Calculated properties

Crystal  Symmetry  Case  Theory  Remark  Result  expt.
Ti3SnS8  P-4m2, no. 115  at 5 gigapascals  PBE  -  a-axis lattice constant 4.197 Å; unit-cell edge length c 12.49 Å; ρ_calc 3.916 g/cm^3; mean nearest-neighbour distance 2.412 Å; shortest bond length from S to its first coordination sphere 2.359 Å; longest S–neighbour distance in the first coordination sphere 2.512 Å  -
SiGa  I-4m2, no. 119  -  PBE+SOC  doubtful: it includes the strain energy of another functional's geometry  formation energy 0.3 eV/atom  -
MgCdZn2O4  Amm2, no. 38  -  PBE  -  a-axis lattice constant 3.355 Å; lattice parameter b 7.994 Å; unit-cell edge length c 8.369 Å; ρ_calc 4.905 g/cm^3; mean nearest-neighbour distance 2.015 Å  -
rock-salt PbS  -  -1.2% strain applied along the [001] axis  revPBE  -  mean atomic volume 28 Å³ per atom  unstrained PbS (Fm-3m): volume = 25.86 Å³/atom (120 K, diffraction)
WMoS3Te  P3m1, no. 156  (0001) plane strained biaxially by +3%  PBE+D3(BJ)  -  relative change in the (0001) interplanar spacing -1.220 %  -
LaAl2Ge2  P-3m1, no. 164  (0001) plane strained biaxially by +0.75%  PBE  -  lowest optical phonon frequency at Γ (imaginary shown as negative) 92.97 1/cm  -
PbGe7  I-42m, no. 121  -  PBE  -  ρ_calc 5.711 g/cm^3; mean nearest-neighbour distance 2.533 Å; a-axis lattice constant 5.928 Å; unit-cell edge length c 11.84 Å; average distance from the Pb site to its 4 nearest neighbors 2.717 Å  -
In4Al2N3As3  P3m1, no. 156  -  SevenNet-l3i5 (machine-learned potential)  -  bulk modulus K 76 GPa  -
AuO2F6  P-1  +4.5% biaxial strain in the (001) plane  r2SCAN+D3(BJ)  doubtful: the average over energy may be far from the value at the Fermi level itself, and can even change the other way  average DOS within approximately ±0.2 eV of the Fermi level 0.712 states/eV per atom  -
B2 RuAl  Pm-3m, no. 221  (111) plane strained biaxially by -1.5%  TPSS  -  average DOS within approximately ±0.2 eV of the Fermi level 0.758 states/eV per atom; Fermi velocity averaged over the Fermi surface 5.719 10⁵ m/s  -
LiPdGa6  P4/mmm  -  MACE-MPA-0 (machine-learned potential)  doubtful: it relaxed to a cell whose proportions differ from the given one's by over 8%  Hill-averaged shear modulus G_H 12.39 GPa; Hill-averaged Young's modulus 34.51 GPa; C11 60.46 GPa; C12 39.52 GPa; C13 56.30 GPa; C33 96.86 GPa  -
Sr2TiSnO6  P4/mmm  at 8 GPa  PBE+U  -  calculated energy gap 2.5 eV  -
ScHfCo2  Pm-3m, no. 221  -  PBE  -  average DOS within approximately ±0.4 eV of the Fermi level 0.541 states/eV per atom; spin polarisation in the vicinity of the Fermi level 24.11 %; highest spin moment of any atom 0.837 Bohr magnetons; ΔE relative to the Fm-3m configuration -6.655 meV atom⁻¹  -
AsF5  P6_3/mmc, no. 194  -  r2SCAN+D3(BJ)  doubtful  mean atomic volume 14 Å³ per atom  volume = 15.42 Å³/atom (diffraction)
RuCuAl2  Amm2  -3% biaxial strain in the (001) plane, other dimensions held  PBEsol  -  mean nearest-neighbour distance 2.501 Å; shortest bond length from Cu to its first coordination sphere 2.521 Å; longest Cu–neighbour distance in the first coordination sphere 2.993 Å  -
SnPbGe2  Pmm2  -  PET-OMAD-S (machine-learned potential)  without LO-TO splitting  ω_max(Γ) 225 1/cm  -